DFT results

crystal, space group, case, expt., functional, remark, result
SnFeRuZr, #216, -, -, DFT-r2SCAN, -, lattice constant a 6.333 Å
Al2Ga2InP5(100) surface, #119, slab thickness = 3.9 Å, -, r2SCAN+D3(BJ), doubtful: it includes the strain energy of another functional's geometry, surface energy 0.85 J/m²
AlCuPt2(100) surface, #139, slab thickness = 6.0 Å, -, DFT-HSE06, doubtful: it includes the strain energy of another functional's geometry, surface energy 1.93 J/m²
Rh2CrTe4(001) surface, #12, slab thickness = 11.8 Å, -, PBEsol+DMFT, -, largest lasting moment of a d shell in the paramagnet 3.158 μB; largest instantaneous moment of a d shell 3.445 μB
BiGa4In, #216, -, -, DFT-HSE06, -, formation energy 0.11 eV per atom
GaRh2V(110) surface, #123, slab thickness = 3.9 Å, -, PET-OMat-S (machine-learned potential), -, surface energy 2.02 J/m²
InCuAg2S4, #82, -, -, DFT-r2SCAN, -, volume 22.0 Å³ per atom
HgCs2F6, #225, "neutral native cesium interstitial (Cs_i), 36-atom supercell, elemental reference states", -, DFT-PBEsol, -, formation energy -4.59 eV
Sn2CdPbTe4, #10, "gallium atom occupying a lead lattice site (Ga_Pb), 1 of 4 replaced", -, DFT-HSE06, -, calculated gap between filled and empty levels 0.000 eV
Bi3Se3O, #176, -, -, GAM, doubtful: it includes the strain energy of another functional's geometry, formation energy -0.39 eV per atom
Zn5NiSc6, #65, -, -, DFT-PBEsol, -, formation energy -0.40 eV per atom
Au2Pd5Te, #12, "silver atom occupying a palladium lattice site (Ag_Pd) (next to 8 Pd and 4 Te), 1 of 20 replaced", -, r2SCAN+SOC, -, density of states within about 0.4 eV of the Fermi level 0.545 states/eV per atom
InRh2Nb2Sb(110) surface, #122, slab thickness = 6.5 Å, -, DFT-PBEsol, -, work function 4.26 eV
ScAg2InO4, P-3m1, "(10-10) surface, 11.2 Å film", -, DFT-HSE06, -, calculated band gap 2.00 eV
Ru2GdB2(010) surface, #70, slab thickness = 8.9 Å, -, DFT-r2SCAN, -, density of states within about 0.2 eV of the Fermi level 0.515 states/eV per atom; spin polarisation near the Fermi level 9.45 %; largest spin moment on one atom 6.826 μB
InGa6AlSb8, P1, "neutral Ga vacancy (site 1 of 6), 32-atom cell", -, DFT-r2SCAN, -, mean outward shift of the defect site's first shell of neighbours -0.340 Å; largest shift of a host atom 0.653 Å
YB4, P4/mbm, -, "a = 7.111, c = 4.017 Å", DFT-r2SCAN, -, lattice constant a 7.102 Å; lattice constant c 4.018 Å
In2PtRhBa(100) surface, #129, slab thickness = 4.6 Å, -, DFT-r2SCAN, -, surface energy 0.81 J/m²
Zn3Mg2SSe4, #44, "copper atom occupying a magnesium lattice site (Cu_Mg) (next to 4 Se), 1 of 10 replaced", -, DFT-PBEsol, -, substitution energy 2.83 eV
La3Ga2Ge4, C2/m, "(010) surface, 8.5 Å film", -, r2SCAN+SOC, doubtful: it includes the strain energy of another functional's geometry, surface energy 0.78 J/m²
Ca3BSbO3, #194, "aluminum atom occupying a boron lattice site (Al_B), 1 of 6 replaced", -, PET-OMat-S (machine-learned potential), -, substitution energy 0.92 eV
GaIr4La2Si3, #115, "neutral gallium on the silicon site (Ga_Si) (5-fold site), 30-atom supercell, elemental reference states", -, BLYP, doubtful: it includes the strain energy of another functional's geometry, formation energy 0.87 eV
TiCoSi4, R-3m, "(11-20) surface, 3.6 Å film", -, optB86b-vdW, doubtful: it includes the strain energy of another functional's geometry, surface energy 1.80 J/m²
GaIn7Te2Se6, #156, "neutral gallium on the selenium site (Ga_Se) (site 6 of 6), 48-atom supercell, elemental reference states", -, GAM, doubtful: it includes the strain energy of another functional's geometry, formation energy 2.88 eV